Compound, Space group, Case, Theory, Result, expt.
ordered InTe₀.₁₂₅S₀.₁₂₅Se₀.₇₅, Cm, -0.8% (100) biaxial strain, PET-MAD-S 1.6+D3(BJ) (machine-learned potential), V/N 29.3 A^3/atom, -
titania (TiO₂), P3₁21, +0.5% [112̄0] uniaxial strain, DFT-PBE, V/N 20.1 A^3/atom, unstrained TiO2 (P42/mnm): volume 10.41 Å³/atom (diffraction)
TiPBr, P3m1, -1.5% (0001) biaxial strain, MACE-MPA-0+D3(BJ) (machine-learned potential), V/N 22.2 A^3/atom, -
KHfPBr₂, P6̄m2, -, GW (G₀W₀@LDA), theoretical bandgap 1.77 eV, -